First-principles data

crystal, space group, system, method, remark, volume [Å3/atom], experimental value
NiAgIn, "P3m1, No. 156", -, revPBE, -, 17.4, -
Te5Se7, "P1, No. 1", biaxially strained by +2% in the (001) plane, DFT (PBEsol), -, 27.5, -
Be4ReGa, "F-43m, No. 216", -, AM05, -, 9.8, -
Ti3VC2N2, "Cm, No. 8", biaxially strained by -3.6% in the (001) plane, DFT (PBEsol), -, 8.9, -
Bi2Te2S, "R-3m, No. 166", biaxially strained by -0.8% in the (0001) plane, CHGNet 0.3.0+D3(BJ) (machine-learned potential), -, 30.3, unstrained Bi2Te2S (R-3m): volume = 32.29 Å³/atom (diffraction)
Zn2SeTe, "P3m1, No. 156", -, r2SCAN meta-GGA, -, 25.6, -
LiCaIn2, F-43m, -, DFT (PBEsol), -, 23.2, -
Ba2PbSnO6, "P4/mmm, No. 123", -, DFT (PBE), -, 15.6, -
PbGe, P3m1, -, DFT (PBEsol), -, 26.4, -
BaSrTiPbO6, Pmm2, -, r2SCAN meta-GGA, -, 14.1, -
NaAgCuF4, Pc, -, DFT-LDA, -, 12.0, -
HfRh3, Pm-3m, -, AM05, -, 14.6, volume = 14.96 Å³/atom (diffraction)
NaNiPO4, Pnma, -, PBE+U, -, 12.3, -
Si2GeC, "Cm, No. 8", -1% uniaxial deformation along [010], MACE-MPA-0 (machine-learned potential), doubtful: it relaxed to a cell whose proportions differ from the given one's by over 8%, 14.9, -
NiAs-type MgTe, P63/mmc, -, SevenNet-l3i5+D3(BJ) (machine-learned potential), -, 25.5, MgTe (P63mc): volume = 32.42 Å³/atom (diffraction)
Sc2GaAlN4, C2/m, -, PET-OMat-S (machine-learned potential), -, 10.3, -
MgZnO2, "R3m, No. 160", P = 6 GPa, DFT-LDA, -, 11.0, -
SnSiO4, P21/c, -, vdW-DF-cx, -, 10.1, -
InN, P-6m2, -, DFT (PBEsol), -, 13.0, InN (P63mc): volume = 15.39 Å³/atom (diffraction)
HfMo2N3, "P-3m1, No. 164", -, PET-OMAD-S (machine-learned potential), -, 10.4, -
SnReS4, P3m1, at 0.5 GPa, rev-vdW-DF2, -, 20.3, -
WSSe, "P3m1, No. 156", -, GFN1-xTB (tight binding), -, 17.6, -
Ga3P2As, "Imm2, No. 44", -, DFT (PBEsol), -, 20.9, -
Y2Pd2Pb, "P4/mbm, No. 127", -, PET-OMat-S (machine-learned potential), -, 22.9, volume = 21.95 Å³/atom (diffraction)
Na2BaMgPNO8, "P3, No. 143", -, PET-OMAD-S (machine-learned potential), -, 11.8, -
TaWSe4, "P-6m2, No. 187", biaxially strained by +1% in the (0001) plane, PBE+D3(BJ), -, 20.8, -
alpha-SnCN2H5I3, "Amm2, No. 38", +3% uniaxial deformation along [010], r2SCAN meta-GGA, -, 21.7, "unstrained SnCN2H5I3 (Amm2): volume = 21.13 Å³/atom (340 K, diffraction)"
Si3C2Ge, "Cm, No. 8", -, GFN1-xTB (tight binding), -, 15.1, -
Ag2ZnSnTe4, "Fmm2, No. 42", -, SevenNet-0 (machine-learned potential), -, 33.1, -
AlGaP2, F-43m, -, PET-OMAD-S (machine-learned potential), -, 20.3, -
wurtzite BeO, P63mc, -, MACE-MPA-0 (machine-learned potential), -, 7.1, volume = 6.90 Å³/atom (diffraction)
Ag3Cu3In2, "Pmm2, No. 25", +1% uniaxial deformation along [100], PET-OMat-S (machine-learned potential), doubtful: it relaxed to a cell whose proportions differ from the given one's by over 8%, 18.0, -